Calculated properties

monoclinic ordered Sc2Se2.5S0.5 (#6) by DFT-LDA (remark: doubtful: it includes the strain energy of another functional's geometry) → formation energy -1.74 eV/atom
trigonal ZrVSe2Te2 (#156) by HISS → calculated band gap 0.00 eV
rhombohedral lead cadmium selenide Pb4CdSe5 (#166) by DFT (PBEsol) → bulk modulus 57 GPa
zincblende CdS, [001]–[110] shear strain: +2.25% by DFT (PBEsol) (remark: without LO-TO splitting) → highest zone-center phonon 233 cm-1 [observed: CdS (F-43m): highest zone-centre phonon 246 cm⁻¹ (film, 4.1 nm, 100 K, in situ resonant Raman)]
monoclinic Ti2TaMoNb2C6 (#5) by PET-OMat-S (machine-learned potential) → volume 10.8 Å³/atom
monoclinic TiVMoSnS8 (#10) by r2SCAN+D3(BJ) → mean distance from V to its 6 nearest neighbours 2.406 Å, mean distance from Mo to its 6 nearest neighbours 2.434 Å
monoclinic potassium indium fluoride KIn3F4 (#6) by DFT (PBEsol) → formation energy -1.90 eV/atom
triclinic ScZn2SbS5O (#1) by r2SCAN meta-GGA → mean distance from S to its 3 nearest neighbours 2.471 Å
tetragonal ordered In0.2Al0.8Sb (#82) by MACE-MPA-0 (machine-learned potential) → volume 31.0 Å³/atom
In5GaAs2Bi4 (C2) by r2SCAN meta-GGA → lowest optical phonon at the zone centre (negative if imaginary) 27.39 cm⁻¹
cubic BaSrMgMoO6 (#216) by MS0 → formation energy -2.82 eV/atom
tetragonal copper cadmium indium sulfide CuCd2InS4 (#121) by DFT (PBEsol) (remark: doubtful: the gap is so narrow that the bands may be inverted) → electron effective mass 0.05 m_e
tetragonal potassium thallium tantalum selenide K2TlTaSe4 (#121) by r2SCAN meta-GGA → formation energy -1.12 eV/atom
rhombohedral InGa3PAs3 (#160), [1-100] axis strained uniaxially by +1% by HSE06 hybrid DFT → calculated smallest direct gap 0.815 eV
rhombohedral silver copper bromide AgCuBr6 (#148) by DFT-LDA → elastic constant C33 44.17 GPa, elastic constant C44 3.29 GPa, Poisson's ratio (Hill average) 0.439, longitudinal speed of sound in a polycrystal 2.522 km/s, transverse speed of sound in a polycrystal 0.833 km/s, elastic Debye temperature 97.25 K
hexagonal Ti2GeN (#194) by r2SCAN meta-GGA → volume 12.7 Å³/atom
Mg2Si (Fm-3m), -2% biaxial strain in the (111) plane by N12 → volume 19.3 Å³/atom [observed: unstrained Mg2Si (Fm-3m): volume 21.34 Å³/atom (diffraction)]
orthorhombic magnesium zinc oxide Mg2ZnO3 (#71), at 2 GPa by HSE06+BSE → refractive index at 589 nm with excitons 1.954
rocksalt ScS (#225), [110] axis strained uniaxially by +3.6% by HSEsol → density of states within about 0.2 eV of the Fermi level 0.393 states/eV per atom, mean Fermi velocity 9.283 10⁵ m/s, energy relative to the unstrained cell 8.254 meV/atom, uniaxial stress, positive in tension 4.079 GPa
trigonal Zr6CO2 (#162) by MACE-MPA-0 (machine-learned potential) → shear modulus (Hill average) 67.69 GPa, Young's modulus (Hill average) 178.4 GPa, elastic constant C11 256.2 GPa, elastic constant C12 115.5 GPa, elastic constant C13 117.2 GPa, elastic constant C33 260.8 GPa
Hf3Ru2Cu (P4/mmm) by DFT (PBEsol) → bulk modulus 182 GPa
CsCl-type CoSi (#221) by LAK → density of states within about 0.2 eV of the Fermi level 0.112 states/eV per atom, spin polarisation near the Fermi level 46.42 %, largest spin moment on one atom 1.015 μB
orthorhombic vanadium molybdenum oxide V2MoO8 (#35), -2% (001) biaxial strain by DFT (PBEsol) (remark: doubtful: two programs disagree under PBEsol) → mean in-plane stress, positive in tension -5.384 GPa
rhombohedral indium bismuth oxide InBiO2 (#166) by HSE06 hybrid DFT → volume 16.6 Å³/atom
Nb3B4 (Immm) by DFT-LDA → density of states within about 0.2 eV of the Fermi level 0.291 states/eV per atom
In3GaP2Sb2 (C2) by DFT (PBEsol) → shear modulus (Hill average) 28.60 GPa, Young's modulus (Hill average) 73.33 GPa, highest zone-centre vibration of the computed cell 332.1 cm⁻¹, energy of mixing from In2PSb and Ga2PSb in the I-42d structure 6.733 meV/atom, Poisson's ratio (Hill average) 0.282, Vickers hardness (empirical estimate) 4.319 GPa
tetragonal intermetallic Ti6IrPd (#139) by DFT (PBEsol) → bulk modulus 155 GPa
cubic intermetallic Ag3Ga (#221) by DFT (PBEsol) → lowest optical phonon at the zone centre (negative if imaginary) 92.16 cm⁻¹
cubic radium lanthanum molybdenum oxide Ra2LaMoO6 (#225), (001) biaxial strain, ε_∥ = -1.5%, ε_⊥ = 0 by SCAN+rVV10 → density of states within about 0.2 eV of the Fermi level 0.383 states/eV per atom, energy relative to the unstrained cell 8.572 meV/atom, mean in-plane stress, positive in tension -5.565 GPa
defect chalcopyrite HgIn2Se4 by DFT (PBEsol) → shear modulus (Hill average) 15.18 GPa, Young's modulus (Hill average) 38.79 GPa, elastic constant C11 39.77 GPa, elastic constant C12 21.83 GPa, elastic constant C13 23.97 GPa, elastic constant C33 42.65 GPa
Zr4NiSn (I422) by r2SCAN meta-GGA → density of states within about 0.2 eV of the Fermi level 1.141 states/eV per atom, Drude plasma energy (mean over directions) 2.533 eV, Drude plasma energy (in the basal plane) 2.108 eV, Drude plasma energy (along c) 3.219 eV, resistivity times mean free path, ρλ (mean over directions) 16.62 10⁻¹⁶ Ω m², resistivity times mean free path, ρλ (in the basal plane) 20.21 10⁻¹⁶ Ω m²
cubic intermetallic V6ZnAu (#200) by HSE06 hybrid DFT (remark: doubtful) → volume 13.8 Å³/atom